{"compound": "trigonal MgCdZn₂S₄", "space_group": "P3m1", "method": "DFT (PBEsol)", "cell length a [Å]": 3.908, "c-axis lattice parameter [Å]": 12.90, "D_calc [g/cm³]": 3.850, "⟨dNN⟩ [Å]": 2.373, "minimum distance between any two atoms [Å]": 2.318}
{"compound": "monoclinic In₂Ga₄P₅As", "space_group": "Pm", "system": "Ge on the P site (Ge(P)) (site 4 of 5), with 20% germanium", "method": "DFT (PBEsol)", "cell length a [Å]": 7.006, "lattice constant b [Å]": 3.927, "c-axis lattice parameter [Å]": 9.889, "mean dopant–neighbour distance over the 4 closest atoms [Å]": 2.475, "relative change in volume per atom [%]": 2.192}
{"compound": "FeSi-type AuBe", "experiment": "a = 4.669 Å (300 K, synchrotron powder XRD)", "method": "DFT (PBEsol)", "cell length a [Å]": 4.658, "D_calc [g/cm³]": 13.54, "⟨dNN⟩ [Å]": 2.479, "minimum distance between any two atoms [Å]": 2.479}
{"compound": "orthorhombic barium monosilicide", "space_group": "Cmcm", "experiment": "a = 5.028, b = 11.929, c = 4.131 Å (diffraction, on the paper's own axes), density 4.433 g/cm³ (X-ray)", "method": "DFT (PBEsol)", "cell length a [Å]": 4.951, "lattice constant b [Å]": 11.89, "c-axis lattice parameter [Å]": 4.082, "D_calc [g/cm³]": 4.572, "⟨dNN⟩ [Å]": 2.910, "minimum distance between any two atoms [Å]": 2.464}
{"compound": "cubic LaIn₃", "space_group": "Pm3̄m", "experiment": "a = 4.732 Å", "method": "DFT (PBE)", "cell length a [Å]": 4.801, "D_calc [g/cm³]": 7.251, "⟨dNN⟩ [Å]": 3.395, "minimum distance between any two atoms [Å]": 3.395}
{"compound": "trigonal WMoSe₂Te₂", "space_group": "P3m1", "system": "Sb on the Te site (Sb(Te)) (site 2 of 4), with 25% antimony", "method": "rev-vdW-DF2", "cell length a [Å]": 3.381, "c-axis lattice parameter [Å]": 27.44, "mean dopant–neighbour distance over the 3 closest atoms [Å]": 2.865, "relative change in volume per atom [%]": -1.177}
{"compound": "triclinic GaAl₅P₄Sb₂", "space_group": "P1", "system": "Ge on the Sb site (Ge(Sb)) (next to 4 Al), on 1 of 4 sublattice sites", "method": "r2SCAN meta-GGA", "cell length a [Å]": 3.909, "lattice constant b [Å]": 6.635, "c-axis lattice parameter [Å]": 10.66, "mean dopant–neighbour distance over the 4 closest atoms [Å]": 2.437, "relative change in volume per atom [%]": -2.369}
{"compound": "half-Heusler yttrium platinum bismuth", "system": "Si on the Bi site (Si(Bi)), on 1 of 8 sublattice sites", "method": "r2SCAN meta-GGA", "cell length a [Å]": 6.667, "mean dopant–neighbour distance over the 4 closest atoms [Å]": 2.697, "relative change in volume per atom [%]": -1.711}
{"compound": "Janus SnSSe", "system": "P on the S site (P(S)), on 1 of 9 sublattice sites", "method": "r²SCAN+D3(BJ)", "cell length a [Å]": 3.767, "c-axis lattice parameter [Å]": 5.874, "mean dopant–neighbour distance over the 3 closest atoms [Å]": 2.606, "relative change in volume per atom [%]": -2.247}
{"compound": "trigonal GeIn₃SbSe₇", "space_group": "P3m1", "method": "rVV10", "cell length a [Å]": 4.078, "c-axis lattice parameter [Å]": 22.05}
{"compound": "rhombohedral Sb2Se3", "space_group": "R-3m", "experiment": "Sb2Se3 (R-3m): a = 4.02 Å (film, 15 nm, RHEED); Sb2Se3 (orthorhombic, Pnma): density 5.81 g/cm³", "method": "r²SCAN+D3(BJ)", "cell length a [Å]": 4.022, "c-axis lattice parameter [Å]": 28.91, "D_calc [g/cm³]": 5.909, "⟨dNN⟩ [Å]": 2.828, "mean interlayer spacing ⟨d⟩ [Å]": 9.636}
{"compound": "tetragonal MgZn₃O₄", "space_group": "P4̄m2", "method": "DFT (PBEsol)", "cell length a [Å]": 3.233, "c-axis lattice parameter [Å]": 9.026}